| formula | space group | system | theory | remark | result | expt. |
|---|---|---|---|---|---|---|
| ordered ZrS₀.₅Se₁.₅ | P3̄m1 | P3̄m1 site ordering, fraction of unlike pairs = 12% | LDA | doubtful: it includes the strain energy of another functional's geometry | enthalpy of formation -1.50 eV atom⁻¹ | - |
| Li2RhAl | F-43m | - | r2SCAN | - | density of states within about 0.2 eV of the Fermi energy 0.313 states/eV per atom; Fermi velocity averaged over the Fermi surface 8.294 10⁵ m/s | - |
| cubic Rb₂KInF₆ | - | biaxially strained by +2.4% in the (001) plane | r2SCAN | - | mh* (harmonic average over directions) 2.353 m_0; strain energy 4.882 meV atom⁻¹; mean biaxial stress (tension positive) 2.001 GPa | - |
| ordered Mg₀.₅Zn₀.₅O | Pmmn | - | PBEsol | - | lowest zone-center optical phonon frequency (negative if imaginary) 132.2 cm⁻¹; ⟨ε∞⟩ 4.100 | - |
| WO₃ | Cmcm | - | PBE | doubtful | me* 0.29 m_0 | WO3 (P21/c): electron mass 0.9 m_e (298 K, approximate value) |
| WPtS₄ | P6̄m2 | biaxially strained by +2% in the (0001) plane | PBE | - | density of states within about 0.2 eV of the Fermi energy 0.482 states/eV per atom | - |
| ferroelectric orthorhombic HfO₂ | - | uniaxial [010] strain of -1.6% | vdW-DF | - | mean atomic volume 11.6 Å³ per atom | unstrained HfO2 (P21/c): volume 11.53 Å³/atom (diffraction) |
| B2 RuV | Pm-3m | - | LDA | - | elastic stiffness c44 109.4 GPa; ν_VRH 0.367; aggregate compressional wave velocity VP 6.378 km s⁻¹; polycrystalline shear wave velocity 2.922 km s⁻¹; elastic Debye temperature θD 418.8 K | - |